Computed values

Task: estimate the GW (G0W0 from r2SCAN) result for wurtzite InP (under biaxial strain of -3% in the (10-10) plane).
Answer: calculated band gap 1.6 eV
Measurements on InP (P63mc) find a band gap of 1.42 eV (nanostructure, 300 K, photoluminescence).

Task: estimate the r2SCAN+D3(BJ)-ATM result for ordered AlSeBr0.25Cl0.25I0.5 [P1, triclinic].
Answer: heat of formation -1.1 eV atom⁻¹

Q: What does r2SCAN+D3(BJ)-ATM+SOC give for intermetallic WRu2In [P4/mmm, tetragonal]?
A: The heat of formation is 0.0 eV atom⁻¹.

Task: estimate the DFT-PBEsol result for the aluminum antimonide AlSb (under biaxial strain of -1.2% in the (001) plane) (remark: without LO-TO splitting).
Answer: ω_max(Γ) 318 cm-1
As measured, unstrained AlSb (F-43m) has a highest zone-centre phonon of 319 cm⁻¹ (infrared reststrahlen reflectivity).

Task: estimate the rVV10 result for the lead tin sulfide PbSnS2 [Amm2, orthorhombic] (remark: without LO-TO splitting).
Answer: ω_max(Γ) 239 cm-1

Task: estimate the DFT (r2SCAN) result for wolframite-type ScTaO4 [P2/c].
Answer: V/N 12 Å3/atom

Q: What does DFT-PBEsol give for In2O3 [Pbcn] (+1.5% biaxial strain in the (010) plane)?
A: The V/N is 13 Å3/atom.
Measurements on unstrained In2O3 (R-3c) find a volume of 12.61 Å³/atom (diffraction).

Q: What does DFT-PBEsol give for ordered Sc0.5In0.5N [P-4m2, tetragonal]?
A: The bulk modulus B0 is 141 GPa.

Q: What does DFT-PBEsol give for ordered Mo0.5W0.5S3 [C2/m, monoclinic] (remark: doubtful: the cell and its end members may not have kept one structure)?
A: The ΔH_mix relative to MoS3 (Imma) and WS3 (Imma) is -1.347 meV/atom.

Q: What does N12-SX give for Ca6 O2 Se3 [C2/m, monoclinic]?
A: The calculated lowest direct band-gap energy E_dir is 1.094 eV.

Q: What does DFT (r2SCAN) give for C1 Ge1 Si4 [P3m1, trigonal]?
A: The heat of formation is 0.3 eV atom⁻¹.

Task: estimate the MS-B86bl result for the silver copper gold arsenide Ag4CuAu3As4 [I-42m, tetragonal] (remark: doubtful: it includes the strain energy of another functional's geometry).
Answer: heat of formation 0.1 eV atom⁻¹